{"compound": "B1 silver chloride", "system": "+1% (001) biaxial strain", "method": "DFT-PBEsol", "calculated lowest direct band-gap energy E_dir [eV]": 3.212, "lab value": "unstrained AgCl (Fm-3m): smallest direct gap = 5.15 eV"}
{"compound": "InAgF₂Cl₂", "space_group": "P4mm, No. 99", "system": "at p = 2 GPa", "method": "LDA (VWN)", "electronic density of states near the Fermi level (within about 0.2 eV) [states/eV per atom]": 0.198}
{"compound": "ordered In₀.₇₅Ga₀.₂₅Se₀.₇₅S₀.₂₅", "space_group": "P3m1, No. 156", "system": "+3% (0001) biaxial strain", "method": "PET-MAD-S 1.6+D3(BJ) (machine-learned potential)", "lowest optical-branch frequency at the BZ center (negative for an imaginary mode) [cm^-1]": 20.92}
{"compound": "ScF3", "space_group": "P-3m1", "method": "DFT-PBEsol", "remark": "without LO-TO splitting", "highest phonon wavenumber at q = 0 (without LO–TO splitting) [cm^-1]": 468, "lab value": "ScF3 (Pm-3m): highest zone-centre phonon = 520 cm⁻¹ (powder, infrared absorption band)"}
{"compound": "W3MoS4Se4", "space_group": "Pm", "system": "-1.5% uniaxial strain along [010]", "method": "PBE+D3(BJ)", "a-axis lattice constant [angstrom]": 5.579, "b-axis lattice constant [angstrom]": 3.167, "c [angstrom]": 12.52, "crystallographic density Dx [g cm⁻³]": 8.192, "average nearest-neighbour interatomic distance [angstrom]": 2.442, "shortest bond length from Se to its first coordination sphere [angstrom]": 2.518}
{"compound": "GaAlP2", "space_group": "R3m", "system": "-1.5% biaxial strain in the (0001) plane", "method": "DFT-PBE", "total energy per atom referenced to zero strain [meV/atom]": 5.172, "mean in-plane stress (negative in compression) [GPa]": -2.673}
{"compound": "AuCu₉Ga₂", "space_group": "P3m1, No. 156", "method": "DFT-PBE", "remark": "doubtful", "crystallographic density Dx [g cm⁻³]": 9.314}
{"compound": "ordered YSc₀.₅In₀.₅N₂", "space_group": "P2/m, No. 10", "method": "DFT-PBEsol", "shear sound speed (polycrystalline) [km s⁻¹]": 4.209, "Debye temperature from elastic wave velocities [K]": 590.0}
{"compound": "Fe₅Co₃Pt₂", "space_group": "P4/mmm, No. 123", "system": "-2% (001) biaxial strain", "method": "PW91", "electronic density of states near the Fermi level (within about 0.2 eV) [states/eV per atom]": 0.706, "degree of spin polarisation around EF [%]": -54.67, "maximum site-projected spin moment [μB]": 2.978}
{"compound": "RuNiGeSi", "space_group": "P4mm, No. 99", "system": "lattice parameters set to RuPtGeSi values", "method": "revTPSS", "electronic density of states near the Fermi level (within about 0.2 eV) [states/eV per atom]": 0.394, "⟨vF⟩ [10⁵ m/s]": 3.411}
{"compound": "Ru₂Co₂NiSi₁₀", "space_group": "R3m, No. 160", "system": "ε = +1.5% along [0001], all other strain components zero", "method": "DFT-PBE", "electronic density of states near the Fermi level (within about 0.4 eV) [states/eV per atom]": 0.361, "total energy per atom referenced to zero strain [meV/atom]": 2.709, "uniaxial tensile stress (negative in compression) [GPa]": 4.224}
{"compound": "B20 cobalt monosilicide", "system": "+0.8% (111) biaxial strain", "method": "DFT-PBE", "total energy per atom referenced to zero strain [meV/atom]": 1.871, "mean in-plane stress (negative in compression) [GPa]": 3.259}
{"compound": "ordered PbZr₀.₅Ti₀.₅O₃", "space_group": "P4/mmm, No. 123", "method": "DFT-PBEsol", "remark": "doubtful", "electron band mass [mₑ]": 0.75}
{"compound": "La₂ZnTi₃O₁₀", "space_group": "I4̄m2, No. 119", "system": "-0.8% (110) biaxial strain", "method": "DFT-PBE", "total energy per atom referenced to zero strain [meV/atom]": 1.377, "mean in-plane stress (negative in compression) [GPa]": -1.942}
{"compound": "Ta₃VO₁₀", "space_group": "Pm, No. 6", "system": "+0.8% (001) biaxial strain", "method": "DFT-PBEsol", "remark": "doubtful", "electron band mass [mₑ]": 2.68}
{"compound": "Mg₆Se₅Te", "space_group": "R3, No. 146", "method": "HSEsol", "calculated Eg [eV]": 3.35}